PBEsol run on Al7Ag in P-6m2, hexagonal finished: mass per unit volume = 3.773 g/cm^3, avg. NN distance r_NN = 2.836 angstrom, lattice parameter along the a axis = 2.843 angstrom, c lattice constant = 18.66 angstrom, average distance from the Ag site to its 6 nearest neighbors = 2.825 angstrom
PBE run on CdGeNBi in P3m1 finished: mass per unit volume = 7.036 g/cm^3, avg. NN distance r_NN = 2.211 angstrom, lattice parameter along the a axis = 4.015 angstrom, c lattice constant = 6.899 angstrom, average distance from the Bi site to its 4 nearest neighbors = 2.831 angstrom
r2SCAN run on Ti2ZrHfN4 in Cccm, orthorhombic finished: mass per unit volume = 8.161 g/cm^3, avg. NN distance r_NN = 2.179 angstrom, lattice parameter along the a axis = 6.240 angstrom, lattice parameter b = 8.810 angstrom, c lattice constant = 6.240 angstrom
PBEsol run on CaAl2Si2-type Cd2BaAs2 finished: mass per unit volume = 6.363 g/cm^3, avg. NN distance r_NN = 2.838 angstrom, lattice parameter along the a axis = 4.503 angstrom, c lattice constant = 7.608 angstrom, average distance from the As site to its 4 nearest neighbors = 2.749 angstrom [experimental value: a = 4.492, c = 7.689 Å (powder X-ray diffraction)]